{"formula": "LiAg2Cl3", "sg": "Fmmm", "xc": "r2SCAN meta-GGA", "median of the energy distribution of optical transitions [eV]": 8.728}
{"formula": "TiCo4Al3", "sg": "P4/mmm", "case": "+2.4% biaxial strain in the (110) plane, other dimensions held", "xc": "r2SCAN meta-GGA", "ΔE vs. the undeformed cell [meV atom⁻¹]": 17.60, "average in-plane stress (tensile positive) [GPa]": 9.907}
{"formula": "FeOsP₂", "sg": "#11", "xc": "GGA-PBEsol", "D_calc [g/cm3]": 10.43, "average nearest-neighbor distance ⟨d_NN⟩ [Å]": 2.259, "cell parameter a [Å]": 5.334, "unit-cell edge length b [Å]": 3.087, "lattice parameter c [Å]": 5.962, "interaxial angle β in the conventional cell [°]": 91.70}
{"formula": "Pb₄SrBaO₆", "sg": "#38", "case": "on the lattice of BaSrSn4O6", "xc": "DSH", "computed lowest direct band-gap energy E_dir [eV]": 2.319}
{"formula": "PbCaBa", "sg": "#62", "xc": "ωB97X", "computed E_g [eV]": 3.86}
{"formula": "Fe₃RuTi₄", "sg": "#139", "case": "I4/mmm order with 42% unlike pairs", "xc": "r2SCAN meta-GGA", "ΔE_f [eV per atom]": -0.38}
{"formula": "WAs", "sg": "#63", "case": "-1.5% biaxial strain in the (001) plane", "xc": "GGA-PBEsol", "cell volume per atom [Å³/atom]": 15.4}
{"formula": "TaAuLi₂Se₂S₂", "sg": "#42", "case": "on the lattice of Li2AgTaSe2S2", "xc": "evGW@r²SCAN", "computed E_g [eV]": 1.79}
{"formula": "MgNbCu4", "sg": "F-43m", "xc": "GGA-PBEsol", "cell volume per atom [Å³/atom]": 13.6}
{"formula": "CoScBC", "sg": "#26", "xc": "PBEsol+DMFT", "computed E_g [eV]": 0.00}
{"formula": "HfNb3O8", "sg": "R-3m", "case": "on the lattice of HfZr3O8", "xc": "PBEsol+DMFT", "computed E_g [eV]": 0.00}
{"formula": "NiCo₃Ir", "sg": "#44", "case": "-1% biaxial strain in the (010) plane", "xc": "PET-OMat-S (machine-learned potential)", "ΔE vs. the undeformed cell [meV atom⁻¹]": 1.867, "average in-plane stress (tensile positive) [GPa]": -2.624}
{"formula": "Pu2O2S", "sg": "P-3m1", "case": "+1.6% uniaxial strain along [0001]", "xc": "MACE-MPA-0 (machine-learned potential)", "remark": "without LO-TO splitting", "ω_max(Γ) [cm-1]": 345}
{"formula": "SrBa₂S₃", "sg": "#164", "xc": "HSE06 hybrid DFT", "computed lowest direct band-gap energy E_dir [eV]": 3.445, "reciprocal of the direction-averaged inverse hole effective mass [m_0]": 0.571}
{"formula": "CdCu₂Sc₃", "sg": "#123", "xc": "GGA-PBEsol", "DOS within ~0.2 eV of E_F [states/eV per atom]": 0.748, "Hill-averaged shear modulus G_H [GPa]": 40.20, "Hill-averaged Young's modulus [GPa]": 104.7, "C11 [GPa]": 126.9, "C12 [GPa]": 67.02, "C13 [GPa]": 73.43}
{"formula": "δ-vanadyl phosphate", "case": "+2% uniaxial strain along [001], other dimensions held", "xc": "HSE06 hybrid DFT", "average electron effective mass [m_0]": 2.80}
{"formula": "RhSr₂CdO₅", "sg": "#71", "xc": "PBEsol+SOC", "DOS within ~0.2 eV of E_F [states/eV per atom]": 0.310}
{"formula": "SnPtU", "sg": "#189", "measured": "SnPtU (F-43m): volume 24.14 Å³/atom (diffraction)", "xc": "r2SCAN meta-GGA", "cell volume per atom [Å³/atom]": 22.6}
{"formula": "PtCu3", "sg": "P4/nmm", "case": "+2.4% biaxial strain in the (001) plane, other dimensions held", "xc": "r2SCAN meta-GGA", "remark": "doubtful", "ΔE vs. the undeformed cell [meV atom⁻¹]": 15.98}
{"formula": "LiRu₂Mn", "sg": "#166", "case": "at 6 GPa", "xc": "GGA-PBEsol", "cell parameter a [Å]": 4.027, "lattice parameter c [Å]": 9.845, "D_calc [g/cm3]": 9.513, "average nearest-neighbor distance ⟨d_NN⟩ [Å]": 2.461, "shortest Mn–neighbor distance in the first coordination shell [Å]": 2.460, "maximum first-shell bond length around manganese [Å]": 2.466}
{"formula": "Pb₂Ge₃O₈", "sg": "#12", "xc": "GGA-PBEsol", "cell volume per atom [Å³/atom]": 13.4}
{"formula": "ReMoTiSe₆", "sg": "#8", "case": "-2.4% biaxial strain in the (010) plane", "xc": "r²SCAN+rVV10", "maximum first-shell bond length around rhenium [Å]": 2.507, "lattice strain perpendicular to the (010) planes [%]": 0.967}
{"formula": "Cu₄Ti", "sg": "#87", "case": "+4.5% biaxial strain in the (001) plane", "xc": "SCAN", "DOS within ~0.2 eV of E_F [states/eV per atom]": 0.380}
{"formula": "RuNiCo₆Rh₄", "sg": "#2", "xc": "HSE12s", "computed E_g [eV]": 0.00}